crystal & space group & system & method & remark & atomic volume [A^3/atom] & observed \\
\hline
RbCa$_2$O$_6$I & No. 148 & - & r²SCAN+D4 & - & 16 & - \\
CuGaSSe & No. 24 & - & Hartree-Fock & - & 23 & - \\
α-PbO2-type germanium oxide & - & ε$_{biax}$ = -0.75% in the (001) plane & PET-MAD-S 1.6+D3(BJ) (machine-learned potential) & - & 9 & unstrained GeO2 (P42/mnm): volume 9.21 Å³/atom (diffraction) \\
Cd$_2$PbS$_2$Te & No. 119 & - & HSE06 & - & 32 & - \\
La$_2$Ni$_3$Si & No. 187 & - & r²SCAN & - & 20 & - \\
Y$_3$Sc$_3$CuSi$_2$ & No. 189 & - & PBEsol & - & 22 & - \\
Ca$_4$N$_2$HI & No. 166 & - & PBEsol & - & 19 & - \\
rock-salt ZnO & Fm-3m & -1% uniaxial strain along [001] & AM05 & - & 10 & unstrained ZnO (P63mc): volume 11.90 Å³/atom (293 K, diffraction) \\
HfSnS4 & P-3m1 & +1.5% biaxial strain in the (0001) plane & vdW-DF-cx & - & 22 & - \\
Mg5ZnO6 & R32 & +1% biaxial strain in the (0001) plane & WC & - & 11 & - \\
Rb$_2$PbZnF$_6$ & No. 225 & - & PET-MAD-S 1.6+D3(BJ) (machine-learned potential) & - & 17 & - \\
LaIr$_2$Ga$_2$ & No. 139 & - & PBEsol & - & 18 & - \\
ordered In$_{0.8}$Ga$_{0.2}$As & No. 44 & - & LDA & - & 26 & - \\
Mg$_2$Pt$_3$Zn$_3$ & No. 38 & - & vdW-DF2 & doubtful: this method may have relaxed the cell to another structure than the given one & 17 & - \\
CuSi2P3 & Imm2 & -3% biaxial strain in the (100) plane & r²SCAN & - & 17 & - \\
PtRhB$_2$ & No. 119 & 4.5 GPa & r²SCAN+D3(BJ)+SOC & - & 13 & - \\
LaMgAuAg & No. 160 & - & LAK & - & 25 & - \\
CdSnSe & No. 156 & - & r²SCAN+SOC & - & 26 & - \\
MgHg$_3$RhNi & No. 12 & 4 GPa & MACE-MPA-0 (machine-learned potential) & - & 20 & - \\
AgAuSn & No. 107 & - & PBEsol & - & 19 & - \\
ZrAgGa$_2$ & No. 123 & 1.5 GPa & PET-OMAD-S (machine-learned potential) & - & 17 & - \\
Ca2CdSO6 & R-3 & - & SCAN+rVV10 & - & 11 & - \\
MgAgInSe$_3$ & No. 8 & - & r²SCAN & - & 28 & - \\
YLuZnIn & No. 119 & - & PET-OMat-S (machine-learned potential) & - & 24 & - \\
W$_8$Al$_3$B & No. 89 & - & PBEsol & - & 14 & - \\
AgAl$_5$ & No. 12 & - & r²SCAN-L & - & 16 & - \\
Ca$_3$YLu$_2$Rh$_6$ & No. 65 & - & r²SCAN+rVV10 & - & 19 & - \\
LaFeSb$_2$ & No. 129 & - & PET-OMat-S (machine-learned potential) & not the ground state & 24 & - \\
BaCaHgF$_6$ & No. 44 & - & r²SCAN & - & 16 & - \\
IrRh & Pmmn & - & r²SCAN & - & 14 & - \\
K$_2$LiSb & No. 160 & - & HSE06 & - & 34 & - \\
TaV4Mo3 & P4/mmm & - & PET-OMat-S (machine-learned potential) & - & 15 & - \\